Q: What does PBE give for HfZr3O8 in I-42m?
A: The a is 5.111 Å, the c-axis length is 10.54 Å, the crystal density is 7.000 g cm⁻³, the average nearest-neighbor distance ⟨dNN⟩ is 2.072 Å, the min. Hf–1NN distance is 2.063 Å and the longest Hf–neighbour distance in the first coordination sphere is 2.063 Å.

Task: estimate the PBE+U result for NaVGe2O6 in C2/c.
Answer: a 10.18 Å, b 8.952 Å, c-axis length 5.592 Å and interaxial angle β in the conventional cell 106.5 degrees
In experiments on it, a = 9.96, b = 8.853, c = 5.486 Å (295 K, on the paper's own axes).

Q: What does PBE give for Hg2ZnTe3 in C2 (+1% biaxial strain in the (001) plane)?
A: The a is 7.594 Å, the c-axis length is 10.30 Å, the crystal density is 7.288 g cm⁻³, the average nearest-neighbor distance ⟨dNN⟩ is 2.713 Å, the min. Zn–1NN distance is 2.693 Å and the longest Zn–neighbour distance in the first coordination sphere is 2.777 Å.

Task: estimate the PBEsol result for K₂Si₄O₉ in P-1, no. 2 (-1.6% [100] uniaxial strain).
Answer: a 4.888 Å, b 8.437 Å, c-axis length 12.25 Å, crystal density 2.338 g cm⁻³, average nearest-neighbor distance ⟨dNN⟩ 1.748 Å and min. K–1NN distance 2.643 Å
Measurements on unstrained K2Si4O9 (phase not stated) find a density of 2.335 g/cm³.

Q: What does PBEsol give for InGaAl2O6 in R3 (+1.5% uniaxial strain along [11-20])?
A: The a is 5.021 Å, the c-axis length is 13.30 Å, the crystal density is 5.683 g cm⁻³, the average nearest-neighbor distance ⟨dNN⟩ is 1.913 Å, the min. Al–1NN distance is 1.871 Å and the longest Al–neighbour distance in the first coordination sphere is 2.011 Å.

Task: estimate the PBEsol result for RuCoSi₄ (ruthenium cobalt silicide) in R-3m, no. 166 (pressure: 16 GPa).
Answer: a 3.683 Å, c-axis length 38.81 Å, crystal density 5.951 g cm⁻³ and average nearest-neighbor distance ⟨dNN⟩ 2.275 Å

Task: estimate the PBEsol result for Pt6CoNiSi8 in Cm (+2% biaxial strain in the (001) plane).
Answer: a 11.98 Å, b 7.213 Å, c-axis length 5.336 Å, crystal density 10.90 g cm⁻³, average nearest-neighbor distance ⟨dNN⟩ 2.367 Å and min. Si–1NN distance 2.321 Å

Task: estimate the PBEsol result for ScIn₂AlO₆ (scandium indium aluminum oxide) in R3, no. 146 (R3 atomic arrangement with 42% mixed pairs).
Answer: a 5.276 Å, c-axis length 14.05 Å, crystal density 5.846 g cm⁻³ and average nearest-neighbor distance ⟨dNN⟩ 1.990 Å

Q: What does rev-vdW-DF2 give for ordered WSe₁.₅Te₀.₅ in P3m1, no. 156 (P3m1 atomic arrangement with 6% mixed pairs)?
A: The a is 3.359 Å, the c-axis length is 13.35 Å, the crystal density is 9.323 g cm⁻³ and the average nearest-neighbor distance ⟨dNN⟩ is 2.581 Å.

Task: estimate the PBEsol result for GeSb₂Te₄ in R-3m, no. 166 (+1% (10-10) biaxial strain).
Answer: a 4.220 Å, c-axis length 39.21 Å, crystal density 6.738 g cm⁻³, average nearest-neighbor distance ⟨dNN⟩ 2.970 Å, min. Sb–1NN distance 2.994 Å and longest Sb–neighbour distance in the first coordination sphere 3.171 Å
As measured, unstrained GeSb2Te4 (21-layer polytype, R-3m) has a = 4.252, c = 41.13 Å (powder, X-ray diffraction). As measured, unstrained GeSb2Te4 (stable, layered, R-3m) has a density of 6.467 g/cm³ (calculated from lattice parameters).

Task: estimate the LDA result for the Mn-Fe compound MnFe₂ in P-3m1, no. 164.
Answer: a 2.401 Å, c-axis length 5.877 Å, crystal density 9.432 g cm⁻³ and average nearest-neighbor distance ⟨dNN⟩ 2.396 Å

Q: What does r2SCAN+D3(BJ) give for ordered WSe₀.₅Te₁.₅ in Pm, no. 6 (-1.5% [010] uniaxial strain)?
A: The a is 6.210 Å, the b is 3.385 Å, the c-axis length is 14.18 Å, the crystal density is 9.265 g cm⁻³, the average nearest-neighbor distance ⟨dNN⟩ is 2.674 Å and the min. Se–1NN distance is 2.518 Å.

Q: What does PBE+U give for La₄NiMn₂O₁₀ (lanthanum nickel manganese oxide) in I4/mmm, no. 139?
A: The a is 3.946 Å and the c-axis length is 28.38 Å.

Q: What does r2SCAN give for Pb2Ge5Si5 in P3m1 (+0.8% biaxial strain in the (0001) plane)?
A: The a is 4.120 Å, the c-axis length is 20.04 Å, the crystal density is 5.175 g cm⁻³, the average nearest-neighbor distance ⟨dNN⟩ is 2.435 Å, the min. Si–1NN distance is 2.393 Å and the longest Si–neighbour distance in the first coordination sphere is 2.591 Å.

Q: What does PBEsol give for Hf₃Ru₃BiAs₂ (hafnium ruthenium bismuth arsenide) in P3, no. 143 (+3% (0001) biaxial strain)?
A: The a is 6.918 Å, the c-axis length is 3.802 Å, the crystal density is 12.62 g cm⁻³, the average nearest-neighbor distance ⟨dNN⟩ is 2.625 Å, the min. As–1NN distance is 2.531 Å and the longest As–neighbour distance in the first coordination sphere is 2.761 Å.

Task: estimate the PBE+D3(BJ) result for ordered SbAsSe₁.₅Te₁.₅ in Pm, no. 6 (+2.4% [100] uniaxial strain).
Answer: a 11.69 Å, b 3.971 Å, c-axis length 11.90 Å, crystal density 6.088 g cm⁻³, average nearest-neighbor distance ⟨dNN⟩ 2.674 Å and min. Te–1NN distance 2.633 Å

Task: estimate the PBEsol result for the Ag-Hg-In compound AgHgIn₆ in P-6m2, no. 187 (-1% (0001) biaxial strain).
Answer: a 6.464 Å, c-axis length 5.231 Å, crystal density 8.750 g cm⁻³, average nearest-neighbor distance ⟨dNN⟩ 3.185 Å, min. Hg–1NN distance 3.208 Å and longest Hg–neighbour distance in the first coordination sphere 3.232 Å

Task: estimate the PBEsol result for ordered Sc₀.₆In₀.₂Ga₀.₂N in Cm, no. 8 (+1.2% (001) biaxial strain).
Answer: a 10.61 Å, b 3.198 Å, c-axis length 7.678 Å, crystal density 5.714 g cm⁻³, average nearest-neighbor distance ⟨dNN⟩ 2.188 Å and min. Sc–1NN distance 2.174 Å

Task: estimate the PBE result for ordered ScGa₀.₅Al₀.₅O₃ in Cm, no. 8.
Answer: a 12.25 Å, b 3.202 Å, c-axis length 5.838 Å, crystal density 4.123 g cm⁻³, average nearest-neighbor distance ⟨dNN⟩ 1.912 Å and interaxial angle β in the conventional cell 96.10 degrees

Task: estimate the PBE+U result for Li₃MnNi₂O₆ (lithium manganese nickel oxide) in C2/m, no. 12.
Answer: a 12.88 Å, b 2.885 Å, c-axis length 5.886 Å and interaxial angle β in the conventional cell 103.1 degrees

Q: What does rev-vdW-DF2 give for MnFeP2S6 in C2 (+1.5% uniaxial strain along [010])?
A: The a is 5.873 Å, the b is 10.37 Å, the c-axis length is 6.568 Å, the crystal density is 3.167 g cm⁻³, the average nearest-neighbor distance ⟨dNN⟩ is 2.141 Å and the min. S–1NN distance is 2.050 Å.

Q: What does PBEsol give for ordered Hf₀.₅Ti₀.₅Si₂ in P2/c, no. 13?
A: The a is 4.843 Å, the b is 8.688 Å, the c-axis length is 4.840 Å, the crystal density is 6.329 g cm⁻³, the average nearest-neighbor distance ⟨dNN⟩ is 2.555 Å and the interaxial angle β in the conventional cell is 119.2 degrees.

Q: What does PBE give for Mn₃Fe₃Sn₂N₂ (manganese iron tin nitride) in P-4m2, no. 115?
A: The a is 3.909 Å, the c-axis length is 7.844 Å, the crystal density is 8.280 g cm⁻³, the average nearest-neighbor distance ⟨dNN⟩ is 2.116 Å, the min. Fe–1NN distance is 1.955 Å and the longest Fe–neighbour distance in the first coordination sphere is 1.956 Å.

Task: estimate the PBEsol result for alpha-CsCl in Pm-3m, no. 221 (pressure: 0.5 GPa).
Answer: a 4.037 Å, crystal density 4.249 g cm⁻³, average nearest-neighbor distance ⟨dNN⟩ 3.496 Å, min. Cl–1NN distance 3.496 Å, longest Cl–neighbour distance in the first coordination sphere 3.496 Å and ΔV/V0 -2.500 %
As measured, CsCl (CsCl structure, Pm-3m) at ambient pressure has a density of 3.99 g/cm³ (295 K). As measured, CsCl (CsCl type, Pm-3m) at ambient pressure has a = 4.11 Å (form stable below 445 C).

Q: What does PBEsol give for NbSnO₄ (niobium tin oxide) in Cmmm, no. 65 (pressure: 9 GPa)?
A: The a is 6.700 Å, the b is 6.808 Å, the c-axis length is 3.056 Å, the crystal density is 6.566 g cm⁻³, the average nearest-neighbor distance ⟨dNN⟩ is 2.003 Å and the min. Nb–1NN distance is 1.971 Å.

Task: estimate the rev-vdW-DF2 result for Mo2Se3Te in P3m1 (at 4 GPa).
Answer: a 3.313 Å, c-axis length 12.71 Å, crystal density 7.645 g cm⁻³, average nearest-neighbor distance ⟨dNN⟩ 2.558 Å and mean Mo-site bond distance (CN = 6) 2.573 Å

Q: What does PBE+D3(BJ) give for Hf₃S₃Te₂Se in P31m, no. 157 (-1% [11-20] uniaxial strain)?
A: The a is 6.424 Å, the c-axis length is 6.193 Å, the crystal density is 7.291 g cm⁻³, the average nearest-neighbor distance ⟨dNN⟩ is 2.617 Å, the min. S–1NN distance is 2.522 Å and the longest S–neighbour distance in the first coordination sphere is 2.539 Å.

Q: What does r2SCAN give for KAlSTe in Pmm2 (at 4.5 GPa)?
A: The a is 3.752 Å, the b is 4.047 Å, the c-axis length is 7.595 Å, the crystal density is 3.250 g cm⁻³, the average nearest-neighbor distance ⟨dNN⟩ is 2.510 Å and the min. K–1NN distance is 2.939 Å.

Task: estimate the PBE result for NbHfCN in P4/mmm, no. 123.
Answer: a 3.184 Å, c-axis length 4.552 Å, crystal density 10.70 g cm⁻³ and average nearest-neighbor distance ⟨dNN⟩ 2.251 Å

Q: What does r2SCAN give for ordered Hf₀.₂₅Zr₀.₂₅Ti₀.₅Si₂ in Amm2, no. 38 (+1% (001) biaxial strain)?
A: The a is 7.290 Å, the b is 3.634 Å, the c-axis length is 14.06 Å, the crystal density is 5.261 g cm⁻³, the average nearest-neighbor distance ⟨dNN⟩ is 2.544 Å and the min. Ti–1NN distance is 2.630 Å.

Q: What does PBE give for the Mn-Fe-Ni compound MnFeNi in Cm, no. 8 (-1.5% [010] uniaxial strain)?
A: The a is 4.349 Å, the b is 2.464 Å, the c-axis length is 6.108 Å, the crystal density is 8.602 g cm⁻³, the average nearest-neighbor distance ⟨dNN⟩ is 2.438 Å and the min. Fe–1NN distance is 2.426 Å.

Q: What does r2SCAN give for the Be-Sc compound Be₅Sc in P6/mmm, no. 191?
A: The a is 4.537 Å, the c-axis length is 3.513 Å, the crystal density is 2.387 g cm⁻³, the average nearest-neighbor distance ⟨dNN⟩ is 2.262 Å, the min. Be–1NN distance is 2.191 Å and the longest Be–neighbour distance in the first coordination sphere is 2.269 Å.
Experiment gives it a = 4.55, c = 3.5 Å (CaCu5 type) and a density of 2.381 g/cm³ (X-ray density).